Simulation summary

Experiment gives Au (Fm-3m) a volume of 16.96 Å³/atom (diffraction). r²SCAN gives Au (space group Im-3m) a mean atomic volume of 17.6 Å3/atom.

r2SCAN+U ΔSCF, scaled to measurement gives Gd2O5Zr (space group C2/c) (remark: in a strongly distorted host) an est. first 4f-to-5d transition energy of Ce(III) in absorption of 2.95 eV.

r²SCAN predicts that the (211) facet of ErPt2Si (space group Pnma) has a ΔE_ads(OOH) at the r²SCAN level of 1.31 eV.

Measurements on GaZr (I41/amd) find a volume of 19.20 Å³/atom (diffraction). r²SCAN gives GaZr (space group Pnma) a mean atomic volume of 19.2 Å3/atom.